We ran MACE-MPA-0 (machine-learned potential) on SrCa<sub>4</sub>S<sub>5</sub> [C2/m] (remark: without LO-TO splitting) and found that its highest optical phonon frequency at Γ is 256 cm^-1.
We ran DFT (r2SCAN) on SnZn3Te4 [P-43m] (remark: without LO-TO splitting) and found that its highest optical phonon frequency at Γ is 157 cm^-1.
When Sn5GeSe6 [C2/m] is calculated with DFT (PBEsol) (remark: without LO-TO splitting), the highest optical phonon frequency at Γ is 145 cm^-1.
We ran N12 on antiperovskite K<sub>3</sub>OI (remark: without LO-TO splitting) and found that its highest optical phonon frequency at Γ is 197 cm^-1.
When Y2Cu2GeSn [P-6m2] (on the lattice of La2Cu2GeSn) is calculated with DFT (r2SCAN) (remark: without LO-TO splitting), the highest optical phonon frequency at Γ is 203 cm^-1.
When SrMg<sub>2</sub>P<sub>2</sub> [P-3m1] ([0001] axis strained uniaxially by +1.6%) is calculated with DFT (r2SCAN) (remark: without LO-TO splitting), the highest optical phonon frequency at Γ is 314 cm^-1.
When Ge2Sn4Se5Te [P3m1] (-0.5% biaxial strain in the (11-20) plane) is calculated with N12 (remark: without LO-TO splitting), the highest optical phonon frequency at Γ is 176 cm^-1.
We ran HISS on Sc<sub>2</sub>YAl<sub>2</sub>N<sub>5</sub> [R3m] (+1.5% isotropic strain within the (0001) plane) (remark: without LO-TO splitting) and found that its highest optical phonon frequency at Γ is 749 cm^-1.
We ran DFT (r2SCAN) on foordite (SnNb<sub>2</sub>O<sub>6</sub>) (ε = -3.6% along [100], all other strain components zero) (remark: without LO-TO splitting) and found that its highest optical phonon frequency at Γ is 906 cm^-1.
We ran DFT (PBEsol) on MgZnO<sub>2</sub> [Cmmm] (+1.5% isotropic strain within the (001) plane) (remark: without LO-TO splitting) and found that its highest optical phonon frequency at Γ is 585 cm^-1.
When ε-Ti<sub>2</sub>N [P4<sub>2</sub>/mnm] is calculated with DFT (r2SCAN) (remark: without LO-TO splitting), the highest optical phonon frequency at Γ is 643 cm^-1.
We ran PBEsol+D3 on MgPb3O4 [P-43m] (remark: without LO-TO splitting) and found that its highest optical phonon frequency at Γ is 443 cm^-1.
When YNiB<sub>2</sub> [Amm2] ([100] axis strained uniaxially by +2.25%) is calculated with DFT (PBEsol) (remark: without LO-TO splitting), the highest optical phonon frequency at Γ is 1009 cm^-1.
We ran PET-OMat-S (machine-learned potential) on Cs<sub>2</sub>ZnCl<sub>4</sub> [I4/mmm] (remark: without LO-TO splitting) and found that its highest optical phonon frequency at Γ is 226 cm^-1.
We ran GFN1-xTB (tight binding) on wurtzite InAs [P6<sub>3</sub>mc] ([11-20] axis strained uniaxially by -1%) (remark: without LO-TO splitting) and found that its highest optical phonon frequency at Γ is 234 cm^-1. Experimentally, InAs (P63mc) has a highest zone-centre phonon of 217.2 cm⁻¹ (nanostructure, 78 K, Raman scattering).
We ran MACE-MPA-0 (machine-learned potential) on YTiPtPd [F-43m] (remark: without LO-TO splitting) and found that its highest optical phonon frequency at Γ is 176 cm^-1.